Simulation summary

At the strained cells' levels (r2SCAN, without spin-orbit coupling) level, Zn₃MgSe₄ (I4̄2m, #121) shows a holes' deformation potential of 1.2 eV.

According to hybrid DFT (HSE06), WTaAgO₆ (Ima2, #46) has a net magnetic moment of 0.00 μB per atom.

At the hybrid DFT (HSE06) level, ScCu₃O₆ (Cmmm, #65) (remark: without scattering by spins, k-mesh untested) shows a lattice thermal conductivity along a at 300 K by the Boltzmann equation in HSE06 of 10.93 W/(m K), a lattice thermal conductivity along b at 300 K by the Boltzmann equation in HSE06 of 9.89 W/(m K), a lattice thermal conductivity along c at 300 K by the Boltzmann equation in HSE06 of 11.26 W/(m K), a mean lattice thermal conductivity with one isotope of each element at 300 K by the Boltzmann equation in HSE06 of 10.73 W/(m K) and a lattice thermal conductivity in its best direction at 300 K by the Boltzmann equation in HSE06 of 11.26 W/(m K).

According to DFT (r2SCAN), lonsdaleite Si has a density of 2.32 g/cm³, an energy above competing phases of 13 meV/atom and a cohesive energy of 4.66 eV/atom. When Si (Fd-3m) is measured, the cohesive energy is 4.68 eV per atom (with the zero-point energy taken out). When Si (diamond structure, Fd-3m) is measured, the density is 2.35 g/cm³.

According to DFT (r2SCAN), the (10-11) surface of Ta2Fe3Ge (R-3m) has a surface energy of 2.56 J/m².

According to hybrid DFT (HSE06), HgMg₃Se₄ (P4̄3m, #215) has a computed least direct gap of 2.33 eV and a computed band gap with spin-orbit coupling of 2.20 eV.

According to r2SCAN+rVV10, HgBa₈N₄ (R3̄m, #166) has a shear modulus of 7 GPa and a Young's modulus of 19 GPa.

According to AMSET without the carriers' screening of phonons (r2SCAN's bands fitted to HSE06's, with spin-orbit coupling), La2GeCl2 (R-3m) (temperature: 900, bands: hse06, carriers: holes, doping: 19) has a Seebeck coefficient with 10¹⁹ holes per cm³ at 900 K by AMSET of -41 μV/K, a peak power factor with holes at 900 K by AMSET of 14.2 μW/(cm K²), a peak power factor with holes at 900 K by AMSET along the best axis of 21.3 μW/(cm K²), a ratio of the best axis's peak power factor with holes at 900 K by AMSET to the worst axis's at that doping of 442.7 and a peak figure of merit with holes at 900 K for an assumed lattice of 0.93.

At the r2SCAN, intrinsic part, bands filled at 300 K level, CuY₄Te₈ (Pc, #7) shows a spin Hall conductivity in r2SCAN with the spin along its own flow of 105 ħ/e S/cm and a spin Hall conductivity in r2SCAN of 54 ħ/e S/cm.

At the HSE06, with r2SCAN's spin-orbit correction level, PbBiO2I (Cmcm) shows a computed band gap in the photodiode of 2.50 eV.

At the PBEsol, Reuss's bound at 300 K level, chalcopyrite AlCuS₂ shows a Reuss bulk modulus at 300 K by PBEsol of 87.9 GPa. In experiments on it, the bulk modulus is 99 GPa (300 K, X-ray diffraction under pressure).

At the r2SCAN+rVV10 level, Dy₅Sb₂ (Cmcm, #63) shows a density of 8.93 g/cm³, an energy above competing phases of 33 meV/atom and a states at Fermi level of 0.87 per eV per atom.

At the DFT (r2SCAN) level, the PdNb₃(211) surface (Pm3̄n, #223) shows a surface energy of 2.39 J/m².

According to AMSET without the carriers' screening of phonons (r2SCAN's bands fitted to HSE06's, with spin-orbit coupling), AgInS2 (Pna21) has a share of polar phonons in the pure crystal's scattering of holes at 600 K of 89 %, a ratio of the best axis's peak power factor with holes at 600 K by AMSET to the worst axis's at that doping of 1.5, a peak power factor with holes at 600 K by AMSET along the best axis of 9.3 μW/(cm K²), a conductivity with 10¹⁹ holes per cm³ at 600 K by AMSET of 8 S/cm and a mobility with 10¹⁹ holes per cm³ at 600 K by AMSET of 5 cm²/(V s).

According to TASK, Sm2Sn2O7 (Fd-3m) (remark: 4f levels left out) has a computed excess of the least direct gap over the band gap in TASK of 0.00 eV.

According to r2SCAN+rVV10, CuAl3As2Te2 (P-4m2) has a net magnetic moment of 0.00 μB per atom.

According to DFT (r2SCAN), Nb₃Te₄ (P6₃/m, #176) has a bulk modulus of 62 GPa. Experiment gives it a bulk modulus of 70 GPa (synchrotron powder X-ray diffraction in a diamond anvil cell).

At the r2SCAN, with independent particles level, YFe5Si3 (P4/mmm) shows a film's extinction coefficient k at 193 nm of 1.87, a film's refractive index n at 193 nm of 1.98 and a thickness for an optical density of 3 at 193 nm of 57 nm.

At the r2SCAN+rVV10 level, BiSbTe₃ (R3m, #160) shows a lattice thermal conductivity in its best direction at 300 K by the Boltzmann equation in r2SCAN of 1.85 W/(m K).

At the DFT (r2SCAN) level, SnZr₃O₈ (P1̄, #2) shows a density of 6.07 g/cm³, an energy above competing phases of 41 meV/atom and a cohesive energy of 6.82 eV/atom.

According to DFT (r2SCAN), Sr4BiNTe (P4/nmm) (temperature: 600, carriers: holes, doping: 19) has a ratio of the best axis's peak power factor with holes at 600 K by AMSET to the worst axis's at that doping of 12.2, a peak figure of merit with holes at 600 K for an assumed lattice of 0.20, a holes' deformation potential of 1.3 eV and an electronic permittivity, as AMSET was given it of 7.0.

According to DFT (r2SCAN), GaNaS₂ (I4̄2d, #122) has a net magnetic moment of 0.00 μB per atom.

According to r2SCAN+rVV10, GaZn₂Sr₂Si (Fmmm, #69) has a density of 4.59 g/cm³, an energy above competing phases of 52 meV/atom, a cohesive energy of 2.94 eV/atom and a states at Fermi level of 0.61 per eV per atom.

At the Eliashberg theory (on r2SCAN's linear response, with PBEsol's spin-orbit correction) level, Ta₃Se₂ (I4/mmm, #139) shows a product of λ and the phonons' mean square energy in r2SCAN, with any correction for spin-orbit coupling of 135 meV² and a logarithmic mean energy of the phonons that couple in r2SCAN, with any correction for spin-orbit coupling of 13.2 meV.

At the r2SCAN+rVV10, from the Fermi surface level, Fe₇Ta₆ (R3̄m, #166) shows a mean plasma frequency of 2.19 eV.

According to r2SCAN+rVV10, the Cd₄HgTe₅(120) surface (I4̄, #82) has a surface energy of 0.35 J/m².

According to r2SCAN+rVV10, In₃PdBa (Cmcm, #63) has a highest vibration at Γ, without the longitudinal shift of 173 cm⁻¹, a lowest optical vibration of 39 cm⁻¹ and a frequency of Ba in step with its own copies of 87 cm⁻¹.

According to DFT (r2SCAN), the In₈SiO₁₄(013) surface (Pmc2₁, #26) (remark: may be polar) has a surface energy of 0.87 J/m².

At the DFT (r2SCAN) level, Hg₂SeS (P3₂21, #154) shows a computed least direct gap of 1.55 eV.

According to DFT (r2SCAN), BiAu₄Mg₅ (P4/mmm, #123) has a computed band gap of 0.00 eV.

According to DFT (r2SCAN), Zn₂TeSe (R3m, #160) has a net magnetic moment of 0.00 μB per atom.

At the r2SCAN0 level, Al₁₄Sr₁₂O₃₃ (I4̄, #82) shows a computed least direct gap of 3.77 eV, a density of 3.53 g/cm³ and an energy above competing phases of 17 meV/atom.